Calculated properties

formula & symmetry & functional & result & expt. \\
\hline
Cs$_{3}$H$_{5}$Mn & I4/mcm, No. 140 & r2SCAN & net magnetic moment μ 0.00 Bohr magnetons per atom & - \\
FeSe$_{2}$Tl & C2/m, No. 12 & r2SCAN & atomic volume 27.2 Å³/atom & volume = 25.75 Å³/atom (diffraction) \\